Computed values

1. orthorhombic LaGaO3 [Pnma]: DFT-HSE06 calculated electronic band gap 5.45 eV [measured: band gap = 4.4 eV (orthorhombic perovskite)]
2. KNO2 [Cm]: DD-r2SCANH calculated electronic band gap 8.15 eV
3. GaS [C2/m]: r2SCAN+rVV10 calculated electronic band gap 1.75 eV [measured: GaS (phase not stated): band gap = 2.53 eV (single crystal, 298 K, indirect)]
4. K2AuBi [Cmcm]: DFT-HSE06 calculated electronic band gap 1.45 eV
5. orthorhombic Ba₃Al₂N₄ [Pnna, no. 52]: G0W0 with spin-orbit coupling calculated electronic band gap 2.80 eV
6. monoclinic CsHgSbSe₃ [Cc, no. 9]: r2SCAN+rVV10 calculated electronic band gap 1.47 eV [measured: CsHgSbSe3 (Cmcm): band gap = 1.6 eV (powder, diffuse reflectance)]
7. BaSrTiSnO6 [Pmm2]: DFT-HSE06 calculated electronic band gap 4.46 eV
8. ThSi2N4 [I-4]: DFT-r2SCAN calculated electronic band gap 3.49 eV
9. K2Zn(N3)4 [I-42m]: DD-r2SCANH with spin-orbit coupling calculated electronic band gap 7.38 eV
10. NOCl [Pnma]: HSE06+D3 calculated electronic band gap 3.46 eV
11. K2SrTa2O7 [I4/mmm]: DFT-r2SCAN calculated electronic band gap 2.61 eV [measured: optical gap = 3.8 eV (roughly, at an unstated temperature, by diffuse reflectance, on a powder)]
12. hexagonal NaLiO₂ [P6₃/mmc, no. 194]: DFT-HSE06 calculated electronic band gap 3.74 eV
13. rhombohedral magnesium hexafluorostannate [R3̄, no. 148]: r2SCAN+rVV10 calculated electronic band gap 6.31 eV
14. cubic BiIrTe [P2₁3, no. 198]: DFT-HSE06 calculated electronic band gap 0.98 eV
15. PoBr2 [P21/c]: DFT-HSE06 calculated electronic band gap 1.25 eV
16. tetragonal barium perrhenate [I4̄m2, no. 119]: DFT-HSE06 calculated electronic band gap 5.58 eV
17. rhombohedral Cs₃TlCl₄ [R3m, no. 160]: DFT-HSE06 calculated electronic band gap 4.77 eV
18. corundum (alumina): DD-r2SCANH calculated electronic band gap 10.23 eV [measured: band gap = 8.7 eV (α, single crystal)]
19. rhombohedral CsCuF₆ [R3̄, no. 148]: r2SCAN+rVV10 calculated electronic band gap 1.29 eV
20. tetragonal CuGaBr₄ [P4̄2c, no. 112]: DFT-HSE06 calculated electronic band gap 3.31 eV
21. tetragonal RaB₂S₄ [I422, no. 97]: DFT-HSE06 calculated electronic band gap 3.60 eV
22. orthorhombic Na₂H₂SeS [Pmc2₁, no. 26]: DFT-r2SCAN calculated electronic band gap 3.25 eV
23. monoclinic Li₂BAsO₄ [Pc, no. 7]: DFT-PBEsol calculated electronic band gap 4.26 eV
24. orthorhombic KNbO₂F₂ [Cmc2₁, no. 36]: r2SCAN+rVV10 calculated electronic band gap 2.86 eV